First-principles data

| formula | space group | case | method | remark | result | measured |
|---|---|---|---|---|---|---|
| Te2 W1 | - | 2D sheet, uniaxial Δa/a0 = +3% at fixed transverse dimensions, with a the shortest lattice vector | PBE | - | calculated smallest direct gap 0.929 eV | - |
| WPtSe2Te2 | P2/m | - | optB88-vdW | - | lowest optical phonon at the zone centre (negative if imaginary) 50.11 cm⁻¹ | - |
| Mg1 Se2 Sn1 | Pmn2₁ | with the lattice vectors of MgZnSe₂ | PBEsol | - | mean distance to the nearest neighbour 2.802 Å; mean distance from the Sn site to its 4 nearest neighbours 2.914 Å | - |
| Fe1 Ni2 Pt1 | Pmm2 | - | SevenNet-l3i5 (machine-learned potential) | - | shear modulus (Hill average) 72.18 GPa; Young's modulus (Hill average) 191.3 GPa; Poisson's ratio (Hill average) 0.325; longitudinal speed of sound in a polycrystal 4.766 km/s; transverse speed of sound in a polycrystal 2.426 km/s; elastic Debye temperature 349.1 K | - |
| Cs2AgBiCl6 double perovskite | Fm-3m | -1.2% biaxial strain in the (111) plane | LDA | - | hole mass (harmonic mean over directions) 0.329 m_e; energy relative to the unstrained cell 1.088 meV/atom; mean in-plane stress, positive in tension -0.500 GPa | - |
| szomolnokite (H₂FeSO₅) | C2/c | [100], [010] shear strain component = +2.25% | r2SCAN | not the ground state | largest spin moment on one atom 3.678 μB; energy relative to the unstrained cell 0.452 meV/atom; shear stress 0.619 GPa | - |
| MoReS4 | P-6m2 | - | rev-vdW-DF2 | - | volume 17.7 Å³/atom | - |
| cubic BaTiO3 | Pm-3m | +0.75% shear strain between [110] and [001] | PET-OMAD-S (machine-learned potential) | without LO-TO splitting | highest zone-center phonon 457 cm-1 | unstrained BaTiO3 (tetragonal perovskite, P4mm): highest zone-centre phonon 520 cm⁻¹ (powder, 300 K, Raman spectroscopy) |
| As1 F1 V1 | Cmmm | - | PBEsol | - | volume 14.7 Å³/atom | - |
| In6 Se7 | P2₁/m | - | r2SCAN | - | formation energy -0.64 eV/atom | - |
| Co1 Re1 Ta1 | P3m1 | - | PBE | - | volume 14.9 Å³/atom | - |
| Ba2TiPbO6 | P4mm | - | r2SCAN | doubtful | hole mass (harmonic mean over directions) 1.181 m_e | - |